Computed values

| crystal | symmetry | method | result | measured |
|---|---|---|---|---|
| Bi₂HgTe₄ | #166 | HSE06 with spin-orbit coupling | bandgap calculated using HSE06 with SOC 0.00 eV; signed inversion gap at the HSE06 level (positive if normal, negative if inverted) -0.15 eV | - |
| NdZnAsO | #129 | a constant relaxation time in r2SCAN with spin-orbit coupling | S (n-type, 10²⁰ cm⁻³, 600 K, constant τ) -118 μV/K; Seebeck coefficient at 600 K and a hole concentration of 10²⁰ cm⁻³ in the constant relaxation time approximation 237 μV/K | - |
| NiPS | P213 | r²SCAN | crystal density 4.76 g/cm^3; energy above the convex hull of competing phases 32 meV/atom; E_coh 4.09 eV/atom; electronic DOS g(EF) 0.51 per eV per atom | - |
| ThSi2-type YSi₂ | #141 | r2SCAN+rVV10, harmonic | min ω_opt(Γ) (r2SCAN, < 0 if imaginary) 111 1/cm; largest vibrational wavenumber at the Brillouin-zone centre (r2SCAN, LO shift omitted) 435 1/cm; softest cell-doubling zone-boundary phonon in r2SCAN (imaginary frequencies given as negative) 53 1/cm; r²SCAN minimum phonon frequency (negative if imaginary, otherwise set to 0) 0 1/cm; upper limit of the r2SCAN phonon spectrum 435 1/cm; centre of gravity of the r²SCAN vibrational density of states 220 1/cm | - |
| β-LiGaO₂ | - | r2SCAN+rVV10 | heat of formation -2.25 eV/atom | - |
| GaBr | #164 | GGA-PBEsol | logarithmic average phonon frequency ω_log 3.5 meV; London penetration depth λL in the clean limit 72 nm; superconducting coherence length in the clean limit 429 nm; Fermi-surface variation of the superconducting energy gap Δ 25 %; λ⟨ω²⟩ 72 meV² | - |
| paratellurite (TeO₂) | - | r²SCAN | V/N 15.1 Å³ per atom | volume 14.70 Å³/atom (diffraction) |
| YZnGe | #194 | r²SCAN | magnetization M 0.00 μ_B/atom | - |
| LiWSbO₆ | #113 | a learned potential, harmonic, on a structure that the potential relaxed and DFT didn't | minimum optical mode frequency at Γ from a machine-learning force field (MLFF, imaginary modes negative) 88 1/cm; MLIP highest zone-center phonon frequency without the non-analytical correction 997 1/cm; lowest phonon frequency at cell-doubling wavevectors from a machine-learning potential (negative if imaginary) 36 1/cm; wavenumber of the largest imaginary mode from a machine-learned force field (written as negative, 0 if absent) 0 1/cm; maximum phonon frequency (machine-learning potential) 1005 1/cm; average phonon frequency from a machine-learning interatomic potential 415 1/cm | - |
| Li₂TlSn | #225 | r²SCAN | crystal density 6.87 g/cm^3; energy above the convex hull of competing phases 23 meV/atom; E_coh 2.41 eV/atom; electronic DOS g(EF) 0.32 per eV per atom | - |
| SrAg₃Bi₂ | #164 | r²SCAN | magnetization M 0.00 μ_B/atom | - |
| Li₂LaAs₂ | #164 | r²SCAN | magnetization M 0.00 μ_B/atom | - |